{"formula": "CsLiZnTe2", "sg": "I-4m2", "xc": "r2SCAN+D3(BJ)", "theoretical bandgap [eV]": 2.11}
{"formula": "LiBa2CuSb2", "sg": "P-6m2", "xc": "DFT (r2SCAN)", "heat of formation [eV per atom]": -0.98}
{"formula": "PbZnS2", "sg": "R-3m", "xc": "PET-OMat-S (machine-learned potential)", "wavenumber of the lowest-lying optical phonon at the Brillouin zone centre (negative if imaginary) [cm^-1]": -69.78}
{"formula": "FeSb2", "sg": "I4/mcm", "xc": "BLYP", "volume per atom [Å^3/atom]": 22.2, "expt.": "FeSb2 (Pnnm): volume = 20.32 Å³/atom (diffraction)"}
{"formula": "NiNO2F6", "sg": "Cmmm", "case": "at p = 1.5 GPa", "xc": "rVV10", "electronic density of states near the Fermi level (within about 0.2 eV) [states/eV per atom]": 0.685, "spin polarization near EF [%]": -80.78, "largest local magnetic moment (spin contribution) [μB]": 0.365}
{"formula": "RuPd5", "sg": "P-62m", "xc": "DFT (LDA)", "electronic density of states near the Fermi level (within about 0.2 eV) [states/eV per atom]": 1.901}
{"formula": "CuAu3Ag8", "sg": "C2/m", "xc": "EAM (force field)", "arithmetic mean of the Voigt and Reuss shear moduli [GPa]": 36.44, "VRH Young's modulus [GPa]": 99.43, "maximum phonon frequency at Γ (simulation cell) [cm^-1]": 181.3, "ν_VRH": 0.364, "polycrystalline P-wave velocity [km s⁻¹]": 3.659, "vt (polycrystal) [km s⁻¹]": 1.691}
{"formula": "AgCuF6", "sg": "R-3", "xc": "DFT (r2SCAN)", "remark": "doubtful", "a [Å]": 5.025, "c [Å]": 13.69}
{"formula": "CoNiCu10", "sg": "C2/m", "xc": "DFT (PBEsol)", "K0 [GPa]": 177}
{"formula": "HfRuI4Br2", "sg": "C2/m", "xc": "rVV10", "hole effective mass (harmonic mean over directions) [m0]": 4.367, "arithmetic mean of the Voigt and Reuss shear moduli [GPa]": 10.06, "VRH Young's modulus [GPa]": 25.32, "maximum phonon frequency at Γ (simulation cell) [cm^-1]": 219.9, "ν_VRH": 0.258}
{"formula": "NbSn3S8", "sg": "P-3m1", "xc": "rVV10", "heat of formation [eV per atom]": -0.61}
{"formula": "AuAg5", "sg": "P-62m", "xc": "SCAN", "remark": "doubtful: it includes the strain energy of another functional's geometry", "heat of formation [eV per atom]": -0.04}
{"formula": "CaAl4O7", "sg": "C2/c", "xc": "DFT (r2SCAN)", "a [Å]": 12.86, "cell parameter along the b axis [Å]": 8.876, "c [Å]": 5.449, "ρ_calc [g cm⁻³]": 2.897, "⟨dNN⟩ [Å]": 1.795, "β angle of the conventional unit cell [°]": 106.5, "expt.": "a = 12.886, b = 8.883, c = 5.442 Å (295 K, powder X-ray diffraction, on the paper's own axes), density = 2.91 g/cm³ (293 K)"}
{"formula": "Al2GaN3", "sg": "R3", "xc": "DFT (r2SCAN)", "volume per atom [Å^3/atom]": 10.7}
{"formula": "cubic CaGeO3 perovskite", "xc": "DFT (PBEsol)", "volume per atom [Å^3/atom]": 10.5, "expt.": "CaGeO3 (Pnma): volume = 10.32 Å³/atom (diffraction)"}
{"formula": "Li2SnF6", "sg": "P-31m", "xc": "M05-2X", "theoretical Eg (direct) [eV]": 12.14}
{"formula": "Ti2In", "sg": "P63/mmc", "xc": "DFT (r2SCAN)", "ρ_calc [g cm⁻³]": 6.338, "⟨dNN⟩ [Å]": 2.770, "a [Å]": 4.732, "c [Å]": 5.690, "mean distance between the indium site and the 11 closest atoms [Å]": 2.942}
{"formula": "Ca3La3As2PS3", "sg": "Cm", "xc": "DFT (PBEsol)", "volume per atom [Å^3/atom]": 25.6}
{"formula": "Tl2Ag2SeTe", "sg": "P-6m2", "xc": "MACE-MPA-0 (machine-learned potential)", "remark": "without LO-TO splitting", "highest phonon wavenumber at q = 0 (without LO–TO splitting) [cm^-1]": 158}
{"formula": "LaAg2Al2", "sg": "I4/mmm", "case": "uniaxial [110] strain of +1%", "xc": "r2SCAN+D3(BJ)+SOC", "electronic density of states near the Fermi level (within about 0.2 eV) [states/eV per atom]": 0.541, "elastic strain energy [meV per atom]": 0.436, "uniaxial tensile stress (negative in compression) [GPa]": 0.704}
{"formula": "Ti3TaNb2Mo3Al3", "sg": "Cmm2", "xc": "optB88-vdW", "remark": "doubtful: it includes the strain energy of another functional's geometry", "TiNbMoAl–TiTaMoAl mixing energy (P4mm endmembers as reference) [meV per atom]": 0.209}
{"formula": "MgYScIn", "sg": "F-43m", "xc": "r2SCAN+rVV10", "heat of formation [eV per atom]": -0.40}
{"formula": "SnGeSSe", "sg": "Pmmn", "xc": "DFT (LDA)", "volume per atom [Å^3/atom]": 22.2}
{"formula": "In5GaN2Bi4", "sg": "C2", "xc": "r2SCAN+SOC", "volume per atom [Å^3/atom]": 27.4}
{"formula": "RbCd2BO3Cl2", "sg": "R32", "xc": "hybrid DFT (HSE06)", "volume per atom [Å^3/atom]": 26.0}
{"formula": "K2CaSn2S4", "sg": "C2/m", "case": "+3.6% biaxial strain in the (100) plane", "xc": "DFT (PBEsol)", "distance from S to its farthest first-shell neighbor [Å]": 2.808, "strain along the (100) plane normal [%]": -4.746}
{"formula": "β-MoB", "sg": "Cmcm", "xc": "LAK", "electronic density of states near the Fermi level (within about 0.2 eV) [states/eV per atom]": 0.428, "mean magnitude of the group velocity on the Fermi surface [10⁵ m/s]": 6.011}
{"formula": "beta-Sn", "sg": "I41/amd", "case": "uniaxial [001] strain of -0.5%", "xc": "GFN1-xTB (tight binding)", "remark": "without LO-TO splitting", "highest phonon wavenumber at q = 0 (without LO–TO splitting) [cm^-1]": 208, "expt.": "Sn (β-Sn, I41/amd): highest zone-centre phonon = 126.6 cm⁻¹ (Γ5 mode, zero-pressure value of fit to pressure data, Raman spectroscopy)"}
{"formula": "CdZnSeTe", "sg": "P3m1", "xc": "DFT (r2SCAN)", "remark": "without LO-TO splitting", "highest phonon wavenumber at q = 0 (without LO–TO splitting) [cm^-1]": 221}
{"formula": "CaPdO3", "sg": "P6322", "xc": "r2SCAN+D3(BJ)", "remark": "doubtful", "hole effective mass (harmonic mean over directions) [m0]": 3.016}
{"formula": "La4CSeS2", "sg": "P2/m", "xc": "DFT (r2SCAN)", "electronic density of states near the Fermi level (within about 0.2 eV) [states/eV per atom]": 0.344}
{"formula": "RuPt", "sg": "Pm-3m", "xc": "DFT (PBEsol)", "electronic density of states near the Fermi level (within about 0.2 eV) [states/eV per atom]": 1.421, "mean magnitude of the group velocity on the Fermi surface [10⁵ m/s]": 3.997}